Calculated properties

Within DFT (r2SCAN), NbAlB4 (No. 71) is found to have a bulk modulus K of 241 GPa.
Rb2CrSe2 (Ibam) was studied in r²SCAN+rVV10, where its electron effective mass mn* (density of states) equals 11 m_e, its CB effective density of states at 300 K equals 9.1e+20 cm^-3, its spacing of the two lowest conduction bands in the spin channel of the CBM equals 0.83 eV, its hole eff. mass equals 8.9 m_e, its density of states effective mass of holes equals 10 m_e and its NV (300 K) equals 8.1e+20 cm^-3.
Within DFT (r2SCAN), La5PtGa2 (No. 55) is found to have a R(450 nm) of 57 %, a R(550 nm) of 59 %, a R(633 nm) of 60 % and a R(650 nm) of 60 %.
Within DFT (r2SCAN), BiPd2F11 (I4/mcm) is found to have a conduction-band effective mass of 0.64 m_e.
Within DFT (r2SCAN), Y4CuS3 (No. 65) is found to have an orbital-resolved DOS at EF for Y 4d (eV⁻¹ per Y atom) of 0.95, an orbital-resolved DOS at EF for Cu 3d (eV⁻¹ per Cu atom) of 0.086 and an orbital-resolved DOS at EF for S 3p (eV⁻¹ per S atom) of 0.11.
Experiment gives CeBN2 (P-1) a volume of 12.31 Å³/atom (diffraction). CeBN2 (P-1) was studied in DFT (r2SCAN), where its cell volume per atom equals 12 Å³/atom.
Within DFT (r2SCAN), TaCrPt2 (No. 123) is found to have a lightness in the CIE L*a*b* color space of 79, an a* of -1, a CIELAB b* (+ yellow, − blue) of 0.00 and a CIELAB chroma C* of 1.
Within DFT (r2SCAN), Sc2NbRu5B2 (No. 127) is found to have a lightness in the CIE L*a*b* color space of 77, an a* of -2, a CIELAB b* (+ yellow, − blue) of -2 and a CIELAB chroma C* of 3.
Within DFT (r2SCAN), RbPt2S3 (No. 166) is found to have a ΔE(VB1–VB2) of 0.15 eV.
CuCo2(AsO4)2 (No. 2) was studied in r²SCAN+U, where its As 4p electron count per atom (filled states) equals 1.2, its occupied As 4p band center relative to the valence band maximum equals -5.56 eV, its O 2p electron count per atom (filled states) equals 5.1 and its occupied O 2p band center relative to the valence band maximum equals -3.38 eV.
CsCeSnSe4 (No. 11) was studied in r²SCAN+rVV10, where its energy above the convex hull equals 7 meV per atom, its cohesive energy (E_coh) equals 4.14 eV atom⁻¹, its ρ equals 5.05 g/cm3 and its SOC-corrected formation energy equals -1.361 eV atom⁻¹.
Within DFT (r2SCAN), MnNi6Cu5 (P2/m) is found to have a Mn 3d electron count per atom (filled states) of 5.7, a centre of gravity of the occupied Mn 3d states with respect to the Fermi energy of -2.72 eV, a Ni 3d electron count per atom (filled states) of 8.9, a centre of gravity of the occupied Ni 3d states with respect to the Fermi energy of -1.65 eV, a Cu 3d electron count per atom (filled states) of 9.7 and a centre of gravity of the occupied Cu 3d states with respect to the Fermi energy of -3.04 eV.
IrAlSi (No. 31) was studied in DFT (r2SCAN), where its σ_abs/V for a small spherical nanoparticle in water at λ = 400–700 nm equals 11 μm²/μm³ and its σ_abs/V for a small spherical nanoparticle in water at λ = 700–1350 nm equals 6.5 μm²/μm³.
YFe2GeSi (No. 107) was studied in DFT (r2SCAN), where its electric field gradient Vzz at Y equals -1.10 ×10²¹ V/m², its Y quadrupolar asymmetry parameter ηQ equals 0.00, its electric field gradient Vzz at Fe equals 0.93 ×10²¹ V/m², its Fe quadrupolar asymmetry parameter ηQ equals 0.51, its electric field gradient Vzz at Ge equals 4.21 ×10²¹ V/m² and its Ge quadrupolar asymmetry parameter ηQ equals 0.00.
Within DFT (r2SCAN), Zr2Pd5Pt5 (No. 12) is found to have an imaginary part of the interband dielectric function at 0.5 eV of 73, an imaginary part of the interband dielectric function at 0.75 eV of 51, an imaginary part of the interband dielectric function at 1 eV of 45, an imaginary part of the interband dielectric function at 1.25 eV of 39, an imaginary part of the interband dielectric function at 1.5 eV of 34 and an imaginary part of the interband dielectric function at 2 eV of 28.
Within r²SCAN shifted to the HSE06 gap, YMg2MnH8 (P-3m1) is found to have a long-wavelength index of refraction of 2.35, an electronic contribution to the dielectric constant of 5.54, an index of refraction at 589 nm of 2.51, a zero-frequency electronic birefringence Δn(0) of 0.168, a birefringence Δn at 589 nm of 0.210 and a lowest photon energy with direct absorption coefficient α_dir ≥ 1 μm⁻¹ of 2.83 eV.
Within DFT (r2SCAN), Co2CrIn (Fm-3m) is found to have an orbital-resolved DOS at EF for Co 3d (eV⁻¹ per Co atom) of 0.71, an orbital-resolved DOS at EF for Cr 3d (eV⁻¹ per Cr atom) of 1.33, an orbital-resolved DOS at EF for In 5s (eV⁻¹ per In atom) of 0.070 and an orbital-resolved DOS at EF for In 5p (eV⁻¹ per In atom) of 0.28.
Within r²SCAN+rVV10 shifted to the HSE06 gap, C11H14N2O4 (No. 4) is found to have a lowest photon energy with direct absorption coefficient α_dir ≥ 1 μm⁻¹ of 2.89 eV, a calculated onset energy in excess of the band gap Eg of 0.00 eV, a lowest photon energy with direct absorption coefficient α_dir ≥ 10 μm⁻¹ of 2.91 eV, a coefficient of direct absorption for 589 nm light of 0.00 per μm and a limiting efficiency of a 0.5-micrometre-thick solar cell based on the direct absorption spectrum of 4.4 %.
Within r²SCAN+rVV10, CsN2H5S2O6 (P212121) is found to have a closest N–H contact distance of 1.02 angstrom, a closest S–O contact distance of 1.44 angstrom and a closest Cs–O contact distance of 3.07 angstrom.
Ni9GeAs2 (P4/mmm) was studied in DFT (r2SCAN), where its electronic DOS at the Fermi energy equals 0.70 per eV per atom.
Within DFT (r2SCAN), Rh2IrTe6 (No. 12) is found to have a formation energy of -0.4 eV atom⁻¹.
Y2Zn4GaAl3 (No. 115) was studied in DFT (r2SCAN), where its R(450 nm) equals 55 %, its R(550 nm) equals 58 %, its R(633 nm) equals 56 % and its R(650 nm) equals 56 %.
SrAgAl2 (No. 160) was studied in DFT (r2SCAN), where its electronic DOS at the Fermi energy equals 0.38 per eV per atom.
Within r²SCAN+rVV10 shifted to the HSE06 gap, Na3Tb2YTe6 (No. 12) is found to have a long-wavelength index of refraction of 2.61, an electronic contribution to the dielectric constant of 6.83, an index of refraction at 589 nm of 2.94, a zero-frequency electronic birefringence Δn(0) of 0.169, a birefringence Δn at 589 nm of 0.305 and a lowest photon energy with direct absorption coefficient α_dir ≥ 1 μm⁻¹ of 2.86 eV.